| formula | space group | system | method | remark | theoretical largest gap near EF [eV] | experiment |
|---|---|---|---|---|---|---|
| Ba2 O6 Ti1 Zr1 | P4mm | point defect Nb_Zr, 1 in 4 | DD-PBE0 | doubtful: the k-mesh, or the interpolation on it, may be too coarse | 3.649 | undoped Ba2 O6 Ti1 Zr1 (alloy, Pm-3m): band gap 3.3 eV (diffuse reflectance) |